First-principles data

Al3BN2P2 (P3m1), (11-20) surface, 8.2 Å film / SCAN+rVV10 / conduction band minimum below the vacuum level: 3.60 eV
Pt2NiCu9 (P-3m1), Ga substituting for Pt, 1 in 6 / DFT (PBEsol) / lattice parameter along the a axis: 5.123 Å / c-axis lattice parameter: 6.278 Å / average distance from the dopant site to its 12 nearest neighbors: 2.555 Å / volume change per atom: -0.368 %
1T-chromium ditelluride / rev-vdW-DF2 / mean density of states in a window of roughly ±0.2 eV centred on E$_F$: 0.516 states/eV per atom / mean Fermi speed: 5.150 10⁵ m/s / near-E$_F$ spin polarization: 48.74 % / largest atomic spin magnetic moment: 2.663 μB
stannite Cu$_2$HgSnS$_4$, Ge$_\text{Sn}$ defect, site fraction 1/4 / HSE06 hybrid DFT / calculated largest spacing between adjacent energy levels near the Fermi level: 0.822 eV / calculated energy of the lowest unoccupied state relative to the highest occupied state: 0.822 eV [measured: undoped Cu2HgSnS4 (I-42m): band gap = 0.9 eV (powder, diffuse reflectance)]
Ca5ZnIn4 (P4/mmm), (110) surface, 5.3 Å film / r2SCAN+SOC (remark: doubtful: it includes the strain energy of another functional's geometry) / surface energy γ: 0.68 J m-2
tetragonal Au$_5$Ag$_4$(100) slab (No. 139), 17.3 Å thick film / DFT (PBEsol) / surface energy γ: 1.28 J m-2
orthorhombic Sr$_3$Cu$_2$Ge$_3$ (No. 63), Ge$_\text{i}^{×}$ defect, 32-atom supercell / HSE06 hybrid DFT / mean density of states in a window of roughly ±0.4 eV centred on E$_F$: 0.395 states/eV per atom
trigonal CoSeS (No. 156), isolated sheet, N = 3 layers / TM (remark: doubtful) / WF: 5.39 eV
Sr3Ga3Ge2TaO14 (P321), Sn substituting for Ga, 1 in 6 / rMS-RPBEl / calculated largest spacing between adjacent energy levels near the Fermi level: 3.395 eV / calculated energy of the lowest unoccupied state relative to the highest occupied state: 0.000 eV
Mg3Y2Si3N8 (Pm), Sn substituting for Si (site 2 of 2), 1 in 6 / HSE06 hybrid DFT / calculated largest spacing between adjacent energy levels near the Fermi level: 2.367 eV / calculated energy of the lowest unoccupied state relative to the highest occupied state: 2.367 eV
tetragonal Zn$_2$OSe(110) slab (No. 122), 3.6 Å thick film / HSE06 hybrid DFT / calculated band-gap energy: 3.76 eV
triclinic AgAu$_3$Hg$_4$Se$_4$ (No. 2) / DFT (PBEsol) (remark: doubtful: the gap is so narrow that the bands may be inverted) / orientationally averaged effective hole mass (harmonic average): 0.170 m₀
cubic Ti$_6$Ga$_2$O(111) slab (No. 225), 9.3 Å thick film / r2SCAN meta-GGA / WF: 4.36 eV
monoclinic HgZn$_3$Te$_4$ (No. 8) / r2SCAN+D3(BJ) / calculated band-gap energy: 1.08 eV
HfPt2S2Se4 (P3m1), Cl substituting for S (next to 3 Hf), 1 in 8 / r2SCAN meta-GGA / calculated largest spacing between adjacent energy levels near the Fermi level: 0.291 eV / calculated energy of the lowest unoccupied state relative to the highest occupied state: 0.000 eV
monoclinic Co$_2$Pt(100) slab (No. 12), 3.9 Å thick film / HSE06 hybrid DFT / calculated band-gap energy: 0.00 eV
Mn2Fe2CoPd2Ni (Fmmm) / DFT (PBEsol) / aggregate compressional wave velocity V$_P$: 5.042 km s⁻¹ / polycrystalline shear wave velocity: 2.555 km s⁻¹ / θ$_D$ from the mean sound velocity: 367.8 K
tetragonal CaPdAlSi$_2$(100) slab (No. 119), 8.1 Å thick film / MACE-MPA-0 (machine-learned potential) / surface energy γ: 1.06 J m-2
tetragonal Mg$_6$LaSc (No. 123), V$_\text{Mg}^{×}$ defect (next to 2 La, 10 Mg and 2 Sc), 32-atom supercell / DFT (PBEsol) / mean density of states in a window of roughly ±0.4 eV centred on E$_F$: 0.638 states/eV per atom
trigonal BaRhTeO$_6$(11-20) slab (No. 149), 10.5 Å thick film / r2SCAN meta-GGA / conduction band minimum below the vacuum level: 4.80 eV
La2RhAs2 (P63/mmc), (11-20) surface, 8.5 Å film / EV93 / mean density of states in a window of roughly ±0.2 eV centred on E$_F$: 0.698 states/eV per atom
tetragonal La$_2$Ni$_4$InGa$_3$ (No. 115), Ga$_\text{La}^{×}$ defect, 30-atom supercell / HSE06 hybrid DFT / mean density of states in a window of roughly ±0.4 eV centred on E$_F$: 0.513 states/eV per atom
trigonal In$_5$GaP$_2$As$_4$ (No. 156), As$_\text{P}^{×}$ defect (next to 4 In), 36-atom supercell / r2SCAN meta-GGA / mean radial shift ⟨Δr⟩ of the defect's first neighbours (negative if inward): 0.060 Å / greatest distance moved by any host atom: 0.062 Å
trigonal Ag$_4$CuIn(11-20) slab (No. 156), 8.8 Å thick film / AM05 / calculated band-gap energy: 0.00 eV